DFT results

Within PBEsol, AgLa3N3 [P4/mmm] is found to have an enthalpy of formation of -1.12 eV per atom.
Cu2CdGeSSe3 [Cm] was studied in PET-MAD-S 1.6 (machine-learned potential), where its enthalpy of formation equals -0.45 eV per atom.
Within PBEsol, Al3GaAsSb3 [P3m1] is found to have an enthalpy of formation of -0.14 eV per atom.
Bi2SnHg [I-42d] was studied in HSE06 (remark: doubtful: it includes the strain energy of another functional's geometry), where its enthalpy of formation equals 0.08 eV per atom.
Within PBEsol, Ga3C [R-3m] is found to have an enthalpy of formation of 0.44 eV per atom.
Within r2SCAN, LuLiRb2F6 [Fm-3m] is found to have an enthalpy of formation of -3.61 eV per atom.
ordered Sn0.5Ge0.25Si0.25 [P-6m2] was studied in SevenNet-l3i5 (machine-learned potential), where its enthalpy of formation equals 0.08 eV per atom.
Within PBEsol, ordered AlAs0.5Sb0.5 [Pmm2] is found to have an enthalpy of formation of -0.25 eV per atom.
TlGeSbCl6 [P312] was studied in OFR2, where its enthalpy of formation equals -0.92 eV per atom.
CuTiMg2 [I4/mmm] was studied in HSE06, where its enthalpy of formation equals 0.08 eV per atom.
Ir2RhTa [P4/mmm] was studied in r2SCAN, where its enthalpy of formation equals -0.72 eV per atom.
Hf3TiCN3 [Pm-3m] was studied in LDA, where its enthalpy of formation equals -1.85 eV per atom.
Within OFR2, TaAlIr3 [Cmcm] is found to have an enthalpy of formation of -0.58 eV per atom.
Ba4PC [P2/m] was studied in PBEsol, where its enthalpy of formation equals -0.14 eV per atom.
PdMoTiHf [P4mm] was studied in HSE06, where its enthalpy of formation equals -0.46 eV per atom.
Zn4MnZr [F-43m] was studied in HSE06, where its enthalpy of formation equals -0.11 eV per atom.
Within optPBE-vdW, MgHg2Zn3S6 [P3m1] is found to have an enthalpy of formation of -0.75 eV per atom.
RbICl2 [P63/mmc] was studied in r2SCAN, where its enthalpy of formation equals -1.30 eV per atom. Experimentally, RbICl2 (Pnma) has a formation enthalpy of -491.3 kJ/mol (powder, reaction calorimetry with aqueous silver nitrate).
Within vdW-DF2, YAuSTe [R-3m] is found to have an enthalpy of formation of -1.19 eV per atom.
Rb2AuBr [R-3m] was studied in TPSS, where its enthalpy of formation equals -0.97 eV per atom.
V3Ge [P4/mmm] was studied in optPBE-vdW, where its enthalpy of formation equals -0.22 eV per atom. In the lab, V3Ge (cubic, Pm-3n) shows a formation enthalpy of -141.2 kJ/mol (298 K).
Within PBEsol, RbSbO2 [C2/c] is found to have an enthalpy of formation of -1.53 eV per atom.
Al2Co3Sc [P4/mmm] was studied in r2SCAN, where its enthalpy of formation equals -0.40 eV per atom.
Within MS-B86bl, IrC2 [Immm] is found to have an enthalpy of formation of 1.10 eV per atom.